Al2B3N5 in Imm2, boron-site germanium (Ge(B)) (site 2 of 2), 1 in every 15 substituted
functional: mBEEF
calculated largest energy gap near the Fermi level: 3.521 eV
calculated E_LUMO − E_HOMO: 0.000 eV

Na4BrI3 in Pm-3m, neutral Na-on-Br antisite, 32-atom cell, from the pure elements
functional: MACE-MPA-0 (machine-learned potential)
E_f: 4.0 eV

Cd2MgSTe2 in Cm, (010) face, d_slab = 6.6 Å
functional: PBEsol
ionization potential: 5.6 eV

strontium titanate in Imma
functional: r²SCAN0
remark: doubtful
calculated largest energy gap near the Fermi level: 4.416 eV
calculated E_LUMO − E_HOMO: 4.416 eV
lab value: SrTiO3 (perovskite, Pm-3m): band gap 3.3 eV

Hf2NbCr2C5 in R3m
functional: PBEsol+DMFT
largest paramagnetic-state d-shell local moment at long times: 0.879 μ_B
maximum instantaneous local moment of a d shell: 2.072 μ_B

SnLaSe in P4/nmm, neutral vacant lanthanum site (Va(La)), supercell size: 24 atoms
functional: r2SCAN
N(E) within ~0.4 eV of E_F: 0.482 states/eV per atom

ZnRuSrP in P4/nmm, (101) face, d_slab = 11.1 Å
functional: r²SCAN+D3(BJ)-ATM
vacuum work function: 3.6 eV

AlGaSc in P-6m2, gallium-site zinc (Zn(Ga)), 1 in every 12 substituted
functional: r2SCAN
N(E) within ~0.4 eV of E_F: 0.346 states/eV per atom